Calculated properties

ZnSiN2 (space group R3m) / DFT-PBEsol (remark: without LO-TO splitting) / top zone-centre optical mode 1005 cm^-1
TaHfWC3 (space group I4mm) / PET-OMAD-S (machine-learned potential) (remark: without LO-TO splitting) / top zone-centre optical mode 686 cm^-1
AlB2-type NbB2, at a pressure of 8 GPa / DFT-PBEsol (remark: without LO-TO splitting) / top zone-centre optical mode 848 cm^-1
hexagonal close-packed Mg, at a pressure of 2 GPa / MEAM (force field) (remark: without LO-TO splitting) / top zone-centre optical mode 271 cm^-1 [experiment: Mg (hcp, P63/mmc) at ambient pressure: highest zone-centre phonon 7.23 THz (290 K, Γ3+ mode, from force-constant fit to measured phonon data)]
ordered Hf0.25Zr0.25Ti0.5N (space group I-4m2) / PET-MAD-S 1.6 (machine-learned potential) (remark: without LO-TO splitting) / top zone-centre optical mode 546 cm^-1
VW2MoC4 (space group Pmm2) / SevenNet-0 (machine-learned potential) (remark: without LO-TO splitting) / top zone-centre optical mode 744 cm^-1
ordered Hg0.5Zn0.5S0.5Se0.5 (space group R3m) / DFT-PBEsol (remark: without LO-TO splitting) / top zone-centre optical mode 271 cm^-1
CdZn2S3 (space group I-4m2) / DFT-PBEsol (remark: without LO-TO splitting) / top zone-centre optical mode 317 cm^-1
LiF (space group Fm-3m) / DFT-PBEsol (remark: without LO-TO splitting) / top zone-centre optical mode 303 cm^-1 [experiment: highest zone-centre phonon 305.2 cm⁻¹]
BaGaSnH (space group P3m1) / DFT-PBEsol (remark: without LO-TO splitting) / top zone-centre optical mode 1170 cm^-1
YScAlN3 (space group P3m1) / DFT-PBEsol (remark: without LO-TO splitting) / top zone-centre optical mode 660 cm^-1
HfMoN (space group P3m1) / PET-OMat-S (machine-learned potential) (remark: without LO-TO splitting) / top zone-centre optical mode 538 cm^-1